Simulation summary

BEEF-vdW run on anatase HfO2 [I41/amd] finished: calculated minimum vertical band gap = 4.743 eV [lab value: HfO2 (monoclinic, P21/c): smallest direct gap 5.61 eV (powder, 300 K, diffuse reflectance)]
revPBE0 run on InAlB2N4 [Pm], -2.25% uniaxial strain along [001], other dimensions held finished: calculated minimum vertical band gap = 4.486 eV
r2SCAN+SOC run on orthorhombic ordered Cd0.5Mg0.5S0.75Se0.25 [Pmm2] finished: calculated minimum vertical band gap = 2.271 eV
HSE06 run on Cd4SSeTe2 [I-42m], on the lattice of Hg4SSeTe2 finished: calculated minimum vertical band gap = 1.308 eV